GaAlNP (space group P3m1), +1.5% uniaxial strain along [0001] by PBEsol → volume 15.6 Å³ per atom
tetragonal BaSn2Ge2 (space group I4/mmm, no. 139) by r²SCAN → resistivity times mean free path, ρλ (along c) 29.37 10⁻¹⁶ Ω m²
monoclinic Li2HgSnSeTe3 (space group Cm, no. 8), uniaxial [010] strain of +0.8% by HSE06 → calculated smallest direct gap 1.228 eV, energy relative to the unstrained cell 0.274 meV/atom, uniaxial stress, positive in tension 0.351 GPa
tetragonal Cd2SePo (space group I-42d, no. 122) by HSE06 → volume 33.4 Å³ per atom
C2H6Zn (space group P21/c) by HSE06+D3 (remark: doubtful: two programs disagree under rVV10) → lattice constant a 3.979 Å, lattice constant c 7.582 Å; vs lab value: a = 7.457 Å (single crystal, 150 K, single-crystal X-ray diffraction, on the paper's own axes)
In4AlAsSb4 (space group R3m) by r²SCAN → calculated band gap 0.00 eV
K4H2ClBr (space group P2/m), -1.5% biaxial strain in the (001) plane by HSE06 → longest distance from K to its first shell of neighbours 3.205 Å, strain normal to the (001) plane 1.039 %
KRbIn2As2O (space group Cm), +1.5% shear strain between [010] and [100] by r²SCAN → energy relative to the unstrained cell 0.377 meV/atom, shear stress 0.299 GPa
WSe3 (space group Pm-3m) by PBEsol (remark: doubtful) → lowest optical phonon at the zone centre (negative if imaginary) -57.89 cm⁻¹
PdCu2 (space group C2/m), at 8 GPa by PET-OMat-S (machine-learned potential) (remark: without LO-TO splitting) → highest zone-center phonon 259 cm⁻¹
GaBP2 (space group P3m1), +3% biaxial strain in the (0001) plane, other dimensions held by revTPSS → calculated smallest direct gap 0.372 eV
monoclinic Ag2CdSiSe3Te (space group Cm, no. 8), under biaxial strain of +1.5% in the (100) plane by PBEsol → volume 26.6 Å³ per atom
monoclinic CsCuAlF6 (space group C2, no. 5) by PBEsol (remark: doubtful: two programs disagree under PBEsol) → calculated band gap 0.41 eV
rhombohedral Sr2BiNbO6 (space group R-3, no. 148) by HSE06 → calculated smallest direct gap 3.113 eV
monoclinic CoAsO4 (space group C2/m, no. 12), external pressure of 6 GPa by rVV10 → volume 9.8 Å³ per atom
tetragonal La2CoGaSb (space group P4/mmm, no. 123) by MACE-MPA-0 (machine-learned potential) → volume 26.4 Å³ per atom